{"compound": "w-BN", "space_group": "P63mc", "method": "r2SCAN+D3(BJ)", "volume [Å³/atom]": 6, "observed": "BN (F-43m): volume 5.91 Å³/atom (diffraction)"}
{"compound": "bcc elemental barium", "system": "+2.4% strain along the [111] axis, no transverse cell relaxation", "method": "PBEsol", "average nearest-neighbor distance [Å]": 4.239, "smallest first-neighbour distance of barium [Å]": 4.239, "first-shell Ba bond distance (max.) [Å]": 4.329}